DFT results

first-order quasi-harmonic phonons in HSE06 (with r2SCAN's k-mesh correction) predicts that sodium triniobate (P21/c, monoclinic) has a HSE06 volume at 300 K including vibrational effects of 12.34 Å³/atom and a fraction of the positive contribution to thermal expansion canceled by modes with negative Grüneisen parameters at 300 K (HSE06) of 1 %. Measurements on NaNb3O8 (Pmmn) find a volume of 14.05 Å³/atom (diffraction).
first-order quasi-harmonic phonons in HSE06 (with r2SCAN's k-mesh correction) predicts that zinc blende aluminum arsenide (F-43m, cubic) has a HSE06 volume at 300 K including vibrational effects of 23.09 Å³/atom and a fraction of the positive contribution to thermal expansion canceled by modes with negative Grüneisen parameters at 300 K (HSE06) of 26 %. In the lab, AlAs (F-43m) shows a volume of 22.67 Å³/atom (diffraction).
first-order quasi-harmonic phonons in HSE06 (with r2SCAN's k-mesh correction) predicts that InZr4C2 (Cmcm, orthorhombic) has a HSE06 volume at 300 K including vibrational effects of 17.37 Å³/atom and a fraction of the positive contribution to thermal expansion canceled by modes with negative Grüneisen parameters at 300 K (HSE06) of 0.00 %.
first-order quasi-harmonic phonons in HSE06 (with r2SCAN's k-mesh correction) gives kesterite ZnAg2GeS4 a HSE06 volume at 300 K including vibrational effects of 22.01 Å³/atom and a fraction of the positive contribution to thermal expansion canceled by modes with negative Grüneisen parameters at 300 K (HSE06) of 11 %.
first-order quasi-harmonic phonons in HSE06 (with r2SCAN's k-mesh correction) gives LiAlTe2 (I-42d) a HSE06 volume at 300 K including vibrational effects of 30.41 Å³/atom and a fraction of the positive contribution to thermal expansion canceled by modes with negative Grüneisen parameters at 300 K (HSE06) of 10 %.
first-order quasi-harmonic phonons in HSE06 (with r2SCAN's k-mesh correction) gives ZnMgO2 (P3m1, trigonal) a HSE06 volume at 300 K including vibrational effects of 11.98 Å³/atom and a fraction of the positive contribution to thermal expansion canceled by modes with negative Grüneisen parameters at 300 K (HSE06) of 18 %.
first-order quasi-harmonic phonons in HSE06 (with r2SCAN's k-mesh correction) gives zinc blende GeSi a HSE06 volume at 300 K including vibrational effects of 21.51 Å³/atom and a fraction of the positive contribution to thermal expansion canceled by modes with negative Grüneisen parameters at 300 K (HSE06) of 15 %.